{"formula": "MnGa", "sg": "P213", "xc": "PBEsol", "mass density [g/cm^3]": 7.954, "mean NN distance [angstrom]": 2.448, "lattice parameter along the a axis [angstrom]": 4.704, "avg. NN distance at the Ga site (13 neighbors) [angstrom]": 2.700}
{"formula": "Hf3GeO8", "sg": "Cmmm", "case": "at 6 GPa", "xc": "PBEsol", "calculated E_g^dir [eV]": 1.446}
{"formula": "InAuO", "sg": "P4/mmm", "xc": "PBE", "average DOS within approximately ±0.2 eV of the Fermi level [states/eV per atom]": 0.316, "average electron speed at the Fermi level [10⁵ m/s]": 5.170}
{"formula": "diamond (carbon)", "xc": "rev-vdW-DF2", "calculated band gap [eV]": 4.52, "measured": "band gap = 5.48 eV (diamond, 0 K)"}
{"formula": "GaScO3", "sg": "R-3", "case": "+0.75% uniaxial strain along [11-20]", "xc": "PBEsol", "mean lateral strain ε_lat [%]": -0.260}
{"formula": "NiTa2", "sg": "Fm-3m", "xc": "PBE+rVV10L", "average DOS within approximately ±0.2 eV of the Fermi level [states/eV per atom]": 1.245}
{"formula": "Ag3Cu4Al3", "sg": "P3m1", "case": "+4.5% biaxial strain in the (0001) plane", "xc": "WC", "average DOS within approximately ±0.2 eV of the Fermi level [states/eV per atom]": 0.277}
{"formula": "Ta4NbVN6", "sg": "P-6", "case": "at 2.5 GPa", "xc": "PET-OMAD-S (machine-learned potential)", "cell volume per atom [Å3/atom]": 10.8}
{"formula": "H2Mg2SiO5", "sg": "Imm2", "xc": "PBEsol", "electron effective mass m* [mₑ]": 0.46}
{"formula": "strontium zirconate", "sg": "Imma", "xc": "r2SCAN", "mass density [g/cm^3]": 4.853, "mean NN distance [angstrom]": 2.181, "lattice parameter along the a axis [angstrom]": 5.545, "b-axis lattice constant [angstrom]": 10.66, "unit-cell edge length c [angstrom]": 5.250, "avg. NN distance at the Sr site (4 neighbors) [angstrom]": 2.354, "measured": "SrZrO3 (Pnma): density = 5.48 g/cm³"}
{"formula": "aluminum tantalate", "sg": "C2/m", "xc": "PBE0@PBE", "calculated band gap [eV]": 6.67}
{"formula": "In2GaP2Bi", "sg": "P3m1", "xc": "LDA", "bulk modulus K [GPa]": 61}
{"formula": "Ag3CuI4", "sg": "P-43m", "case": "+2.4% biaxial strain in the (110) plane", "xc": "PBE", "mass density [g/cm^3]": 5.328, "mean NN distance [angstrom]": 2.750, "distance from silver to the closest atom in its first coordination shell [angstrom]": 2.883, "longest Ag bond length in the first coordination shell [angstrom]": 2.893, "out-of-plane strain normal to (110) [%]": -2.515}
{"formula": "FeC2N2O2", "sg": "C2/m", "xc": "r²SCAN+rVV10", "net magnetization [μ_B/atom]": 0.57}
{"formula": "FeBr3", "sg": "R-3", "case": "-1.2% biaxial strain in the (0001) plane", "xc": "rVV10", "net magnetization [μ_B/atom]": 0.00}
{"formula": "La3Pt", "sg": "P63/mmc", "xc": "PBEsol", "mass density [g/cm^3]": 9.232, "mean NN distance [angstrom]": 3.027, "lattice parameter along the a axis [angstrom]": 7.394, "unit-cell edge length c [angstrom]": 4.649, "avg. NN distance at the Pt site (12 neighbors) [angstrom]": 3.365}
{"formula": "CsCd4P3", "sg": "R-3m", "xc": "r2SCAN", "bulk modulus K [GPa]": 44}
{"formula": "MnFeNi6", "sg": "P4/mmm", "case": "+0.5% biaxial strain in the (100) plane", "xc": "PBEsol", "average DOS within approximately ±0.2 eV of the Fermi level [states/eV per atom]": 0.761, "spin polarization near the Fermi level [%]": -33.94, "largest on-site spin moment [Bohr magnetons]": 3.215, "strain-induced change in total energy [meV atom⁻¹]": 0.473, "average in-plane stress (tensile positive) [GPa]": 1.362}
{"formula": "lithium orthotitanate", "sg": "Cmcm", "case": "-1% uniaxial strain along [001]", "xc": "PET-OMat-S+D3(BJ) (machine-learned potential)", "strain-induced change in total energy [meV atom⁻¹]": 0.363, "axial stress under uniaxial loading (tensile positive) [GPa]": -1.235}
{"formula": "CdPbSSe", "sg": "R3m", "case": "-1% biaxial strain in the (10-10) plane", "xc": "PBEsol", "cell volume per atom [Å3/atom]": 23.7}
{"formula": "bcc indium", "xc": "MACE-MPA-0 (machine-learned potential)", "cell volume per atom [Å3/atom]": 27.5, "measured": "In (I4/mmm): volume = 25.49 Å³/atom (diffraction)"}
{"formula": "WMoSe4", "case": "2D sheet, +0.75% uniaxial strain in its plane, at right angles to a shortest lattice vector", "xc": "HSEsol", "electron affinity χ [eV]": 3.76}
{"formula": "Cs6OBr4", "sg": "R-3c", "xc": "HSE06@PBE", "calculated band gap [eV]": 3.16}
{"formula": "manganese selenide", "sg": "R-3m", "case": "+2% biaxial strain in the (0001) plane", "xc": "WC", "remark": "doubtful: it includes the strain energy of another functional's geometry", "strain-induced change in total energy [meV atom⁻¹]": 14.28}
{"formula": "GeSnO3", "sg": "Pm-3m", "xc": "r2SCAN", "heat of formation [eV per atom]": -1.10}
{"formula": "Ba2FeAs2", "sg": "Ibam", "xc": "PBE", "calculated E_g sampled on the k-grid (possibly larger than the full-zone gap, set to 0 when less than 0.1 eV) [eV]": 0.24}
{"formula": "ErYAgCd", "sg": "F-43m", "xc": "PET-OMat-S (machine-learned potential)", "bulk modulus K [GPa]": 60}
{"formula": "W3Mo", "sg": "P2/m", "case": "-1.5% uniaxial strain along [100]", "xc": "SevenNet-l3i5 (machine-learned potential)", "cell volume per atom [Å3/atom]": 16.1}
{"formula": "Li2AgSn", "sg": "Fm-3m", "xc": "PBE", "cell volume per atom [Å3/atom]": 17.5, "measured": "volume = 17.68 Å³/atom (diffraction)"}
{"formula": "rock-salt magnesium telluride", "xc": "HSE06@PBE", "calculated band gap [eV]": 1.07, "measured": "MgTe (zincblende, F-43m): band gap = 3.4 eV (direct, low temperature)"}
{"formula": "In2GaAlSb4", "sg": "P3m1", "xc": "PBE", "lattice parameter along the a axis [angstrom]": 4.531, "unit-cell edge length c [angstrom]": 14.96, "mass density [g/cm^3]": 5.078, "mean NN distance [angstrom]": 2.757, "distance from aluminum to the closest atom in its first coordination shell [angstrom]": 2.706, "longest Al bond length in the first coordination shell [angstrom]": 2.748}
{"formula": "NbHf3O8", "sg": "C222", "case": "+2.4% uniaxial strain along [100]", "xc": "PET-MAD-S 1.6 (machine-learned potential)", "cell volume per atom [Å3/atom]": 13.9}